Calculated properties

CdSe [Fm-3m]
functional: r2SCAN+rVV10
cell volume per atom: 22.6 Å^3/atom
experiment: CdSe (P63mc): volume 28.05 Å³/atom (diffraction)

ThIrH3 [P21/m]
functional: r²SCAN
cell volume per atom: 11.3 Å^3/atom

Sr₃Ga₂O₆ [No. 167]
functional: HSE06
cell volume per atom: 16.2 Å^3/atom

Ca5Pd6Ge6 [Im-3m]
functional: r²SCAN
cell volume per atom: 19.9 Å^3/atom
experiment: volume 19.88 Å³/atom (293 K, diffraction)